First-principles data

formula	space group	system	expt.	method	remark	result
Pt2 Si1 Zn2	P-3m1	-	-	PBEsol	-	elastic constant C33 204.2 GPa; elastic constant C44 64.52 GPa; Drude plasma energy (mean over directions) 6.324 eV; Drude plasma energy (in the basal plane) 6.816 eV; Drude plasma energy (along c) 5.202 eV; resistivity times mean free path, ρλ (mean over directions) 11.17 10⁻¹⁶ Ω m²
Ruddlesden-Popper Rb<sub>2</sub>CdCl<sub>4</sub>	-	-	a = 5.195, c = 16.13 Å (single crystal, 295 K, single-crystal X-ray diffraction)	r2SCAN	-	lattice constant a 5.220 Å; lattice constant c 16.25 Å; density 3.190 g/cm³; mean distance to the nearest neighbour 2.790 Å
Bi2 La1 Pd1	P4/nmm	-	-	PET-OMat-S (machine-learned potential)	-	formation energy -0.71 eV per atom
Ba1 F6 Hf1	R-3m	-	-	LDA	-	calculated band gap 6.92 eV
Co1 Nb1 Ni1 Si2	I-4m2	-	-	PBEsol	-	magnetic moment 0.05 μB per atom
Sn6PbSi3	R3m	-	-	PET-OMAD-S (machine-learned potential)	-	elastic constant C44 14.27 GPa; Poisson's ratio (Hill average) 0.333; longitudinal speed of sound in a polycrystal 3.521 km/s; transverse speed of sound in a polycrystal 1.763 km/s; elastic Debye temperature 188.6 K
Al2 B6 N5 P3	P3m1	-	-	PET-OMat-S (machine-learned potential)	-	shear modulus (Hill average) 132.8 GPa; Young's modulus (Hill average) 326.2 GPa; elastic constant C11 360.0 GPa; elastic constant C12 134.8 GPa; elastic constant C13 61.17 GPa; elastic constant C33 583.5 GPa
As2 Cu2 Eu1 Sr1	P-3m1	-	-	r2SCAN	-	magnetic moment 1.17 μB per atom
Ag1 Cs1 Hg1 Se2	I-4m2	-	-	PET-OMat-S+D3(BJ) (machine-learned potential)	-	bulk modulus 27 GPa
Lu1 O3 Y1	Pnma	biaxially strained by +1.5% in the (001) plane	-	HSE06	-	calculated smallest direct gap 6.019 eV
Mg2Zn3Se3Te2	R3m	-	-	PBEsol	-	formation energy -0.71 eV per atom
Gd1 O1 Se2 Te1	P4/nmm	-	-	PET-OMat-S (machine-learned potential)	-	volume 23.0 Å³ per atom
Ac4 Cl4 S3 Se1	P-43m	-	-	r2SCAN	-	electron effective mass 0.67 electron masses
Ga1 Ni1 Pt2	P4/mmm	shear strain of +2.25% between the [001] and [100] directions	-	HSE12s	doubtful: the cells may be in different spin or electronic states, so their differences needn't come from the stated change	density of states within about 0.2 eV of the Fermi level 0.196 states/eV per atom; spin polarisation near the Fermi level -18.19 %; largest spin moment on one atom 1.608 μB; energy relative to the unstrained cell -26.05 meV/atom
Ga1 Zn1 Zr6	P-6m2	-	-	PBEsol	-	elastic constant C33 173.8 GPa; elastic constant C44 46.94 GPa; Poisson's ratio (Hill average) 0.330; longitudinal speed of sound in a polycrystal 4.728 km/s; transverse speed of sound in a polycrystal 2.380 km/s; elastic Debye temperature 293.3 K
Ag1 Ga1 Ta1	P4/nmm	-	-	PET-MAD-S 1.6 (machine-learned potential)	-	volume 17.1 Å³ per atom
Ir1 Mg1 Ru1 Ti1	F-43m	biaxially strained by -1% in the (111) plane	-	OFR2	-	density of states within about 0.2 eV of the Fermi level 0.679 states/eV per atom; mean Fermi velocity 4.519 10⁵ m/s; energy relative to the unstrained cell 3.355 meV/atom; mean in-plane stress, positive in tension -3.502 GPa
Ta2Nb2VN5	P3m1	-	-	PET-OMAD-S (machine-learned potential)	-	elastic constant C44 192.3 GPa; Poisson's ratio (Hill average) 0.230; longitudinal speed of sound in a polycrystal 7.328 km/s; transverse speed of sound in a polycrystal 4.338 km/s; elastic Debye temperature 658.7 K
Ag1 Cu1 Ga2 Pt4	Cmmm	-	-	PBEsol	-	volume 14.4 Å³ per atom
Cd1 Ga1 S1 Sb1	R3m	biaxially strained by -1.6% in the (11-20) plane	-	HSE06	-	calculated smallest direct gap 0.895 eV; energy relative to the unstrained cell 5.637 meV/atom; mean in-plane stress, positive in tension -1.825 GPa
In1 Ni1 Pt1 Sc1	I-4m2	-	-	PBEsol	-	calculated band gap 0.00 eV
ordered Sn<sub>0.5</sub>Ge<sub>1.5</sub>C	Cm	at 2 GPa	-	r2SCAN	-	volume 16.1 Å³ per atom
Pt3 Zn1	P4/mmm	-	-	BEEF-vdW	-	density of states within about 0.2 eV of the Fermi level 0.997 states/eV per atom; mean Fermi velocity 3.893 10⁵ m/s
KAsS2	P-3m1	-	-	r2SCAN	-	hole mass (harmonic mean over directions) 0.911 m_e
AuSnSb	P3m1	at 1.5 GPa	-	vdW-DF-cx	-	volume 24.4 Å³ per atom
Al1 Ta2	Cmcm	-	Al1 Ta2 (P42/mnm): formation enthalpy = -34.2 kJ/mol, or -0.118 eV/atom (298 K, Knudsen effusion mass spectrometry)	HSE06	-	formation energy -0.20 eV per atom
α-Ti	P63/mmc	-0.8% uniaxial strain along [1-100]	unstrained Ti (P63/mmc): band gap = 0 eV (a metal, no gap)	HSE06	-	calculated band gap 0.00 eV
Al5C3N	P63mc	-	Al5C3N (alloy, P63/mmc): band gap = 2.2 eV	evGW0@r2SCAN	-	calculated band gap 1.70 eV
Mo3 Pd1 Se8	R-3	-	-	PBEsol+SOC	-	density of states within about 0.4 eV of the Fermi level 0.590 states/eV per atom; largest spin moment on one atom 1.243 μB; largest orbital moment on one atom, in size 0.021 μB
Ba1 Cd1 Ga1 Pd1	R3m	lattice fixed to that of BaPdInGa	-	PBEsol	without LO-TO splitting	highest zone-center phonon 180 cm⁻¹
Al4 As3 In1 N2	R3m	-	-	PET-OMat-S (machine-learned potential)	without LO-TO splitting	highest zone-center phonon 684 cm⁻¹
CoZn2	P-3m1	-	-	RPA@PBEsol	doubtful: it includes the strain energy of another functional's geometry	formation energy 0.04 eV per atom